We ran r²SCAN on the titanium niobium nitride Ti5NbN4 (Pmmm) (remark: the magnetic order is undecided) and found that its maximum atomic magnetic moment μ_max is 0.07 Bohr magnetons, its volume magnetization μ_0M is 0.04 T, its magnitude of the spin polarisation of the Fermi-level density of states is 1 % and its ferromagnetic stabilization energy relative to the lowest competing magnetic order is 0.0 meV per magnetic atom.
When Mg7Mn5Fe5Ge6O32 (P-1) is calculated with r²SCAN+U, the maximum atomic magnetic moment μ_max is 4.12 Bohr magnetons, the volume magnetization μ_0M is 0.00 T and the ferromagnetic stabilization energy relative to the lowest competing magnetic order is -112 meV per magnetic atom.
When the nickel silicide Ni5Si (Cmmm) is calculated with r²SCAN, the maximum atomic magnetic moment μ_max is 0.46 Bohr magnetons, the volume magnetization μ_0M is 0.35 T, the magnitude of the spin polarisation of the Fermi-level density of states is 53 % and the ferromagnetic stabilization energy relative to the lowest competing magnetic order is 15 meV per magnetic atom.
We ran r²SCAN on Ni4Cu7Ga intermetallic (P63) (remark: the magnetic order is undecided) and found that its maximum atomic magnetic moment μ_max is 0.40 Bohr magnetons, its volume magnetization μ_0M is 0.09 T, its magnitude of the spin polarisation of the Fermi-level density of states is 24 % and its ferromagnetic stabilization energy relative to the lowest competing magnetic order is -1 meV per magnetic atom.
We ran r²SCAN+rVV10 on PuGeO4 (I41/a) (remark: the magnetic order is undecided) and found that its maximum atomic magnetic moment μ_max is 3.58 Bohr magnetons and its volume magnetization μ_0M is 0.00 T.
When Mn2Ni3Sn2 intermetallic (P-4m2) is calculated with r²SCAN, the maximum atomic magnetic moment μ_max is 3.82 Bohr magnetons, the volume magnetization μ_0M is 0.92 T, the magnitude of the spin polarisation of the Fermi-level density of states is 5 % and the ferromagnetic stabilization energy relative to the lowest competing magnetic order is 35 meV per magnetic atom.
We ran r²SCAN on LaRhAsO (P4/nmm) (remark: the magnetic order is undecided) and found that its maximum atomic magnetic moment μ_max is 0.24 Bohr magnetons, its volume magnetization μ_0M is 0.05 T, its magnitude of the spin polarisation of the Fermi-level density of states is 39 % and its ferromagnetic stabilization energy relative to the lowest competing magnetic order is 0.0 meV per magnetic atom.
We ran r²SCAN on Ba2LaCu2TaO9 (P4/mmm) and found that its maximum atomic magnetic moment μ_max is 0.62 Bohr magnetons, its volume magnetization μ_0M is 0.00 T, its magnitude of the spin polarisation of the Fermi-level density of states is 0.00 % and its ferromagnetic stabilization energy relative to the lowest competing magnetic order is -40 meV per magnetic atom.
We ran r²SCAN on the niobium oxide Nb4O5 (P42/nmc) and found that its maximum atomic magnetic moment μ_max is 0.17 Bohr magnetons, its volume magnetization μ_0M is 0.00 T and its ferromagnetic stabilization energy relative to the lowest competing magnetic order is -13.5 meV per magnetic atom.
When the hafnium vanadium oxide HfV5O14 (Pca21) is calculated with r²SCAN+U, the maximum atomic magnetic moment μ_max is 0.73 Bohr magnetons, the volume magnetization μ_0M is 0.00 T and the ferromagnetic stabilization energy relative to the lowest competing magnetic order is -3 meV per magnetic atom.
When Li31MnO8SeCl15 (Cm) is calculated with r²SCAN, the maximum atomic magnetic moment μ_max is 3.92 Bohr magnetons, the volume magnetization μ_0M is 0.00 T and the ferromagnetic stabilization energy relative to the lowest competing magnetic order is -1 meV per magnetic atom.
We ran r²SCAN on Sr3GdSn12O15N (P3) (remark: the magnetic order is undecided) and found that its maximum atomic magnetic moment μ_max is 6.86 Bohr magnetons, its volume magnetization μ_0M is 0.14 T and its ferromagnetic stabilization energy relative to the lowest competing magnetic order is 0.0 meV per magnetic atom.
Experimentally, CoNi (Fm-3m) has an ordered moment of 1.8 μB (for Co, neutron diffraction) and a saturation moment per atom of 1.2 μB (extrapolated to 0 K and infinite field, magnetic induction). We ran r²SCAN on CoNi (P-6m2) and found that its maximum atomic magnetic moment μ_max is 1.98 Bohr magnetons, its volume magnetization μ_0M is 1.41 T, its magnitude of the spin polarisation of the Fermi-level density of states is 71 % and its ferromagnetic stabilization energy relative to the lowest competing magnetic order is 110 meV per magnetic atom.
Experimentally, FeTaO4 (P42/mnm) has an ordered moment of 2.96 μB (for Fe, 77 K). We ran r²SCAN+U on the iron tantalum oxide FeTaO4 (C2/m) and found that its maximum atomic magnetic moment μ_max is 3.92 Bohr magnetons, its volume magnetization μ_0M is 0.00 T and its ferromagnetic stabilization energy relative to the lowest competing magnetic order is -79 meV per magnetic atom.
We ran r²SCAN on the ruthenium niobium oxide Ru3Nb5O16 (Cmm2) (remark: the magnetic order is undecided) and found that its maximum atomic magnetic moment μ_max is 0.42 Bohr magnetons, its volume magnetization μ_0M is 0.04 T, its magnitude of the spin polarisation of the Fermi-level density of states is 100 % and its ferromagnetic stabilization energy relative to the lowest competing magnetic order is 0.0 meV per magnetic atom.
When the neodymium scandium germanide NdScGe (I4/mmm) is calculated with r²SCAN (remark: 4f moments left out), the maximum atomic magnetic moment μ_max is 0.25 Bohr magnetons, the volume magnetization μ_0M is 0.16 T, the magnitude of the spin polarisation of the Fermi-level density of states is 49 % and the ferromagnetic stabilization energy relative to the lowest competing magnetic order is 15 meV per magnetic atom.
In the lab, CrB2 (P6/mmm) shows an ordered moment of 0.5 μB (for Cr, in a cycloidal order, by neutron scattering, on a very thin sample). We ran r²SCAN on the chromium boride CrB2 (Pmmn) and found that its maximum atomic magnetic moment μ_max is 0.75 Bohr magnetons, its volume magnetization μ_0M is 0.00 T, its magnitude of the spin polarisation of the Fermi-level density of states is 0.00 % and its ferromagnetic stabilization energy relative to the lowest competing magnetic order is -11 meV per magnetic atom.
We ran r²SCAN+rVV10 on KZr2Se3S (Cmcm) and found that its maximum atomic magnetic moment μ_max is 0.13 Bohr magnetons, its volume magnetization μ_0M is 0.03 T, its magnitude of the spin polarisation of the Fermi-level density of states is 57 % and its ferromagnetic stabilization energy relative to the lowest competing magnetic order is 10 meV per magnetic atom.
When the manganese hafnium selenide MnHf3Se7 (P-3) is calculated with r²SCAN+rVV10, the maximum atomic magnetic moment μ_max is 4.32 Bohr magnetons, the volume magnetization μ_0M is 0.00 T and the ferromagnetic stabilization energy relative to the lowest competing magnetic order is -76 meV per magnetic atom.
We ran r²SCAN on the lithium iridium oxide LiIrO3 (C2/m) and found that its maximum atomic magnetic moment μ_max is 0.75 Bohr magnetons, its volume magnetization μ_0M is 0.00 T and its ferromagnetic stabilization energy relative to the lowest competing magnetic order is -25 meV per magnetic atom.
We ran r²SCAN on the gadolinium magnesium hafnium oxide Gd2MgHfO6 (P21/c) and found that its maximum atomic magnetic moment μ_max is 6.85 Bohr magnetons, its volume magnetization μ_0M is 0.00 T and its ferromagnetic stabilization energy relative to the lowest competing magnetic order is -2 meV per magnetic atom.
We ran r²SCAN+U on La7Ni8ScO16(O2)8 (P1) and found that its maximum atomic magnetic moment μ_max is 0.95 Bohr magnetons.
We ran r²SCAN on Pb12Ti11TcO35F (P1) (remark: the magnetic order is undecided) and found that its maximum atomic magnetic moment μ_max is 2.19 Bohr magnetons, its volume magnetization μ_0M is 0.06 T and its ferromagnetic stabilization energy relative to the lowest competing magnetic order is 0.0 meV per magnetic atom.
We ran HSE06 on the vanadium oxide VO2 (P21/c) and found that its maximum atomic magnetic moment μ_max is 0.77 Bohr magnetons, its volume magnetization μ_0M is 0.35 T and its ferromagnetic stabilization energy relative to the lowest competing magnetic order is 7 meV per magnetic atom.